DFT results

Sr2TaNO3 (Cmcm) by DFT-LDA => computed band gap 0.93 eV
Ge2H6NaRb (Pm) by r2SCAN+D3(BJ) (remark: doubtful: it includes the strain energy of another functional's geometry) => formation energy -0.13 eV/atom
Br5GaRb4 (I4) by DFT (PBEsol) => formation energy -1.59 eV/atom
SrCa4CdS6 (C2/m), on the lattice of SrCa4CdSe6 by r2SCAN meta-GGA (remark: without LO-TO splitting) => highest zone-center phonon frequency 237 cm-1
Al6CuRh (Cmmm) by PET-OMAD-S (machine-learned potential) => formation energy -0.31 eV/atom
B2NP (P-4m2), +2.4% biaxial strain in the (110) plane by vdW-DF2 => volume 9.4 Å³/atom
PdPtSi2 (Pmn21) by r2SCAN meta-GGA => density of states within about 0.2 eV of the Fermi level 0.254 states/eV per atom
GeMn (P6/mmm) by optB88-vdW+SOC => density of states within about 0.2 eV of the Fermi level 0.633 states/eV per atom, largest spin moment on one atom 2.042 μB, largest orbital moment on one atom, in size 0.027 μB; vs experimental value: GeMn (B20, P213): ordered moment 1.81 μB (for Mn, neutron powder diffraction)
C5Ge2Si3 (R3m) by DFT-LDA => density of states within about 0.2 eV of the Fermi level 0.231 states/eV per atom
Ag2Al3LiO6 (C2/m), at the lattice parameters of LiAg2Ga3O6 by DFT (PBEsol) (remark: without LO-TO splitting) => highest zone-center phonon frequency 649 cm-1
NVW (P3m1) by WC => formation energy -0.56 eV/atom
infinite-layer CuO2Sr (P4/mmm), uniaxial [110] strain of +1.2% by DFT (PBEsol) => density of states within about 0.2 eV of the Fermi level 0.180 states/eV per atom, mean Fermi velocity 6.692 10⁵ m/s, Drude plasma energy (mean over directions) 4.105 eV, resistivity times mean free path, ρλ (mean over directions) 20.20 10⁻¹⁶ Ω m², energy relative to the unstrained cell 1.467 meV/atom, uniaxial stress, positive in tension 3.028 GPa
HfI6Na2 (R-3) by vdW-DF => volume 41.9 Å³/atom
BiNaO6Ti2 (Imm2) by MS2 => computed smallest direct gap 2.896 eV; vs experimental value: Na0.5Bi0.5TiO3 (alloy, R3c): optical gap 3.03 eV (ceramic, direct-gap Tauc plot, UV-visible Tauc plot)
Cu2GeS3 (Imm2), -2.25% axial strain along [010] at fixed cross-section by MACE-MPA-0 (machine-learned potential) (remark: without LO-TO splitting) => highest zone-center phonon frequency 370 cm-1
Al2As2BSb (Imm2) by DFT (PBEsol) => longitudinal speed of sound in a polycrystal 5.715 km/s, transverse speed of sound in a polycrystal 3.300 km/s, elastic Debye temperature 394.2 K
GeSi2 (I41/amd) by HSEsol => computed smallest direct gap 0.992 eV
Al3As2InN2 (Cm) by HSEsol => density of states within about 0.2 eV of the Fermi level 0.032 states/eV per atom
AgAlTe2O8 (C2/m) by DFT (PBEsol) => mean electron effective mass 0.36 m_e
CdHgTe4Zn2 (P-42m) by r2SCANh => computed smallest direct gap 1.308 eV
HgTe (F-43m), -2.4% biaxial strain in the (001) plane by LAK => volume 37.3 Å³/atom; vs experimental value: unstrained HgTe (F-43m): volume 33.70 Å³/atom (diffraction)
Al2Si2Zr (P-3m1) by DFT (PBEsol) => volume 17.9 Å³/atom
YTi2Al6 (P6/mmm) by DFT (PBEsol) => density of states within about 0.2 eV of the Fermi level 0.523 states/eV per atom, shear modulus (Hill average) 66.09 GPa, Young's modulus (Hill average) 162.2 GPa, elastic constant C11 193.8 GPa, elastic constant C12 65.53 GPa, elastic constant C13 57.71 GPa
Pb2TeBr2 (R-3m), on the lattice of Pb2TeI2 by vdW-DF3-opt2 (remark: without LO-TO splitting) => highest zone-center phonon frequency 118 cm-1
RuTi2 (P-3m1) by r2SCAN meta-GGA => formation energy -0.54 eV/atom
CrV7 (I4/mmm), +1.5% equibiaxial strain in (001) by DFT (PBEsol) (remark: without LO-TO splitting) => highest zone-center phonon frequency 282 cm-1
AuCuY10 (I4/mmm) by r2SCAN meta-GGA => density 5.340 g/cm³, mean distance to the nearest neighbour 3.294 Å, lattice constant a 5.003 Å, mean distance from the Y site to its first shell of neighbours 3.546 Å
LaTa2Ir2 (Fmmm) by HSE06 hybrid DFT => volume 21.1 Å³/atom
Cd3MgSeTe3 (P3m1) by PBEsol+D3(BJ) => elastic Debye temperature 159.6 K
PtRh (P4/mmm) by rSCAN => density of states within about 0.2 eV of the Fermi level 1.726 states/eV per atom
ferroelectric LiO3Ta (R3c) by WC => computed band gap 3.86 eV; vs experimental value: band gap 4.7 eV
Al3As7Ga2Y2 (R3m) by r2SCAN meta-GGA => density 4.269 g/cm³, mean distance to the nearest neighbour 2.502 Å, lattice constant a 4.111 Å, lattice constant c 73.56 Å, mean distance from the Y site to its 4 nearest neighbours 2.741 Å